Mg_Li in ordered Na₀.₅Li₀.₅NbO₃ (R3) (sublattice concentration 1/4) was studied in PBEsol (remark: doubtful), where its net spin moment of the cell equals 0.187 μB and its largest spin moment on one atom equals 0.039 μB. When NbN (P63/mmc) is measured, the volume is 10.55 Å³/atom (diffraction). Within PBE, delta′-niobium nitride is found to have a volume of 10.7 Å³ per atom.